Calculated properties

Task: estimate the PBE result for the (110) surface of B2 IrAl (film thickness 6.3 Å) (remark: doubtful: it includes the strain energy of another functional's geometry).
Answer: surface formation energy 2.12 J/m2

Task: estimate the SCAN result for a neutral tellurium monovacancy (VTe) (site 5 of 6) in BiInSb2Te6 (space group Imm2, #44) (30 atoms per supercell).
Answer: mean density of states in a window of roughly ±0.4 eV centred on EF 0.438 states/eV per atom

Task: estimate the r2SCAN result for the (010) surface of NaNO2 (space group Imm2) (5.5 Å film).
Answer: electron affinity 3.71 eV

Task: estimate the PBE result for a (11-20) film of GaAlN2 (about 8 Å thick).
Answer: computed band gap 2.16 eV

In experiments on MgO (Fm-3m), the volume is 9.44 Å³/atom (diffraction).
Task: estimate the PBE+D4 result for h-MgO (space group P63/mmc).
Answer: average volume per atom 11.4 Å3/atom

Task: estimate the BLYP result for the (100) surface of Na5Cl3Br2 (space group C2/m, #12) (film thickness 18.2 Å).
Answer: electron affinity 1.22 eV

Q: What does PBEsol give for the (110) surface of Pb2SSe (space group P4/mmm, #123) (film thickness 6.0 Å)?
A: The surface formation energy is 0.18 J/m2.

Q: What does PW91 give for the (100) surface of AgCuAl2 (space group Imm2, #44) (film thickness 8.7 Å)?
A: The surface formation energy is 1.05 J/m2.